Calculated properties

Nb2VN3 (P-6m2), +3.6% biaxial strain in the (0001) plane by r2SCAN meta-GGA -> V/N 11 Å³/atom
Ta2Hf3S6Se4 (No. 156) by PBE+D3(BJ) -> V/N 21 Å³/atom
MgInAlO4 (Imma) by BLYP -> V/N 12 Å³/atom
ordered InSe0.5S0.5 (No. 187), P-6m2 order with 33% unlike pairs by PBE+D3(BJ) -> V/N 28 Å³/atom
tetragonal WO3 (No. 130), +3% uniaxial strain along [110] by DFT (PBEsol) -> V/N 14 Å³/atom; vs experiment: unstrained WO3 (P4/ncc): volume 13.74 Å³/atom (diffraction)
A15 Cr3Si, +2% biaxial strain in the (110) plane by r2SCAN meta-GGA -> V/N 11 Å³/atom; vs experiment: unstrained Cr3Si (Pm-3n): volume 11.81 Å³/atom (diffraction)
TlAsGe2N4 (No. 82) by DFT (PBEsol) -> V/N 14 Å³/atom
ordered AlSb0.75As0.25 (No. 38), +0.8% biaxial strain in the (001) plane by PET-OMAD-S (machine-learned potential) -> V/N 28 Å³/atom
ordered In0.5Ga0.5AlO3 (No. 146) by DFT (PBEsol) -> V/N 10 Å³/atom
MgLi7 (No. 187) by DFT (PBE) -> V/N 20 Å³/atom
TaSbS5 (No. 107) by MACE-MPA-0 (machine-learned potential) -> V/N 35 Å³/atom
Cs6AuCuO2 (P-6m2), +1% biaxial strain in the (0001) plane by DFT (PBEsol) -> V/N 37 Å³/atom